| Compound | Symmetry | Theory | Remark | Result | measured |
|---|---|---|---|---|---|
| TlNiO3 | Pnma | r²SCAN | - | maximum local moment m_max 0.97 Bohr magnetons; magnetization 0.22 T; absolute spin polarisation at the Fermi level 100 %; energy gain of the FM state over the most stable alternative spin configuration 15 meV per magnetic atom | - |
| NbCoAs | Pnma | r²SCAN | - | maximum local moment m_max 0.84 Bohr magnetons; magnetization 0.23 T; absolute spin polarisation at the Fermi level 6 %; energy gain of the FM state over the most stable alternative spin configuration 23 meV per magnetic atom | - |
| PuNi5H6 | P3m1 | r²SCAN | - | maximum local moment m_max 4.43 Bohr magnetons; magnetization 0.81 T; absolute spin polarisation at the Fermi level 35 %; energy gain of the FM state over the most stable alternative spin configuration 9 meV per magnetic atom | - |
| CuMnO3 | Imm2 | r²SCAN | - | maximum local moment m_max 2.38 Bohr magnetons; magnetization 0.51 T; energy gain of the FM state over the most stable alternative spin configuration -11 meV per magnetic atom | - |
| Na2GeOsO6 | P21/c | r²SCAN | - | maximum local moment m_max 0.90 Bohr magnetons; magnetization 0.23 T; absolute spin polarisation at the Fermi level 100 %; energy gain of the FM state over the most stable alternative spin configuration 22 meV per magnetic atom | - |
| CaTi3O5 | Cmcm | r²SCAN | the magnetic order is undecided | maximum local moment m_max 0.66 Bohr magnetons; magnetization 0.00 T; absolute spin polarisation at the Fermi level 0.0 % | - |
| Ti2NiBe3 | R-3m | r²SCAN | - | maximum local moment m_max 0.74 Bohr magnetons; magnetization 0.35 T; absolute spin polarisation at the Fermi level 28 %; energy gain of the FM state over the most stable alternative spin configuration 32 meV per magnetic atom | - |
| Cu3Nb4O13 | P-1 | r²SCAN | the magnetic order is undecided | maximum local moment m_max 0.64 Bohr magnetons; magnetization 0.00 T; energy gain of the FM state over the most stable alternative spin configuration -7 meV per magnetic atom | - |
| perovskite strontium ferrate(IV) | - | r²SCAN | - | maximum local moment m_max 3.17 Bohr magnetons; magnetization 0.81 T; absolute spin polarisation at the Fermi level 10 % | ordered moment = 2.96 μB (for Fe, at 2 K, by neutron diffraction, on a single crystal), saturation moment per atom = 0.7 μB (in a saturating field, 4 K, pulsed-field magnetization along [111]) |
| SrCrO2 | Amm2 | r²SCAN | - | maximum local moment m_max 2.76 Bohr magnetons; magnetization 0.00 T; energy gain of the FM state over the most stable alternative spin configuration -282 meV per magnetic atom | - |
| USnTe4 | Imm2 | r2SCAN+rVV10 | the magnetic order is undecided | maximum local moment m_max 2.13 Bohr magnetons; magnetization 0.12 T; energy gain of the FM state over the most stable alternative spin configuration 0.0 meV per magnetic atom | - |
| FeCo3Ge2 | Immm | r²SCAN | - | maximum local moment m_max 3.13 Bohr magnetons; magnetization 1.16 T; absolute spin polarisation at the Fermi level 100 %; energy gain of the FM state over the most stable alternative spin configuration 87.7 meV per magnetic atom | - |
| LiBe2CrO4 | P3m1 | r2SCAN+U | - | maximum local moment m_max 2.33 Bohr magnetons; magnetization 0.00 T; energy gain of the FM state over the most stable alternative spin configuration -121.5 meV per magnetic atom | - |
| MgVO3 | Cmcm | r²SCAN | - | maximum local moment m_max 0.71 Bohr magnetons; magnetization 0.00 T; energy gain of the FM state over the most stable alternative spin configuration -1 meV per magnetic atom | - |
| LiCoVF6 | P42nm | r2SCAN+U | - | maximum local moment m_max 2.64 Bohr magnetons; magnetization 0.00 T; energy gain of the FM state over the most stable alternative spin configuration -12 meV per magnetic atom | - |
| Lu2Co17 | R-3m | r²SCAN | - | maximum local moment m_max 1.96 Bohr magnetons; magnetization 1.43 T; absolute spin polarisation at the Fermi level 63 %; energy gain of the FM state over the most stable alternative spin configuration 102 meV per magnetic atom | Lu2Co17 (Th2Ni17 type, P63/mmc): saturation magnetisation = 1.4 T (298 K) |
| Na2RhAs | Cmcm | r²SCAN | - | maximum local moment m_max 0.97 Bohr magnetons; magnetization 0.20 T; absolute spin polarisation at the Fermi level 31 %; energy gain of the FM state over the most stable alternative spin configuration 0.0 meV per magnetic atom | - |
| B2 TiCo | - | r²SCAN | - | maximum local moment m_max 1.41 Bohr magnetons; magnetization 0.39 T; absolute spin polarisation at the Fermi level 66 %; energy gain of the FM state over the most stable alternative spin configuration 88 meV per magnetic atom | - |
| UFeGa | P-62m | r²SCAN | - | maximum local moment m_max 2.19 Bohr magnetons; magnetization 0.12 T; absolute spin polarisation at the Fermi level 50 % | - |
| GdPtCuZn3 | R3m | r2SCAN+rVV10 | - | maximum local moment m_max 7.05 Bohr magnetons; magnetization 0.00 T; energy gain of the FM state over the most stable alternative spin configuration -8.8 meV per magnetic atom | - |
| CsCr2F6 | Imma | r2SCAN+rVV10 | - | maximum local moment m_max 2.88 Bohr magnetons; magnetization 0.58 T; absolute spin polarisation at the Fermi level 100 % | - |
| Li11Co2N7 | P1 | r²SCAN | - | maximum local moment m_max 0.06 Bohr magnetons; magnetization 0.00 T; energy gain of the FM state over the most stable alternative spin configuration 1 meV per magnetic atom | - |
| CdMn2O3 | P-3m1 | r2SCAN+U | - | maximum local moment m_max 4.27 Bohr magnetons; magnetization 0.00 T; energy gain of the FM state over the most stable alternative spin configuration -42 meV per magnetic atom | - |
| MoF4 (molybdenum(IV) fluoride) | Im-3m | r2SCAN+U | - | maximum local moment m_max 1.23 Bohr magnetons; magnetization 0.00 T; energy gain of the FM state over the most stable alternative spin configuration -45.1 meV per magnetic atom | - |
| Pb2MnF6 | Cmce | r2SCAN+U | - | maximum local moment m_max 4.21 Bohr magnetons; magnetization 0.00 T; energy gain of the FM state over the most stable alternative spin configuration -19 meV per magnetic atom | - |
| Li2CoBr2Cl2 | Imma | r2SCAN+rVV10 | - | maximum local moment m_max 2.58 Bohr magnetons; magnetization 0.00 T; energy gain of the FM state over the most stable alternative spin configuration -4 meV per magnetic atom | - |
| VO(OH) | Pc | r2SCANh | - | maximum local moment m_max 1.49 Bohr magnetons; magnetization 0.00 T; energy gain of the FM state over the most stable alternative spin configuration -14 meV per magnetic atom | - |
| Mn2VCl6 | P-31m | GGA-PBE | - | maximum local moment m_max 4.32 Bohr magnetons; magnetization 0.35 T; energy gain of the FM state over the most stable alternative spin configuration -59 meV per magnetic atom | - |
| MgMnVTe3 | P-6c2 | r2SCAN+rVV10 | - | maximum local moment m_max 4.41 Bohr magnetons; magnetization 0.00 T; energy gain of the FM state over the most stable alternative spin configuration -99 meV per magnetic atom | - |
| Rb3Fe2Br2Cl7 | C2/m | r2SCAN+U+rVV10 | - | maximum local moment m_max 3.94 Bohr magnetons; magnetization 0.00 T; energy gain of the FM state over the most stable alternative spin configuration -96 meV per magnetic atom | - |
| EuTa2NbO6 | Immm | r²SCAN | - | maximum local moment m_max 6.60 Bohr magnetons; magnetization 0.65 T; absolute spin polarisation at the Fermi level 33 %; energy gain of the FM state over the most stable alternative spin configuration 13 meV per magnetic atom | - |
| CoO2 (cobalt(IV) oxide) | Pnma | r²SCAN | - | maximum local moment m_max 0.61 Bohr magnetons; magnetization 0.00 T; absolute spin polarisation at the Fermi level 0.0 %; energy gain of the FM state over the most stable alternative spin configuration -14.1 meV per magnetic atom | - |